First-principles data

1. cubic silicon pyrophosphate (Pa-3, #205): revPBE average volume per atom 12 Å³/atom; vs expt.: SiP2O7 (P21/c): volume = 11.01 Å³/atom (diffraction)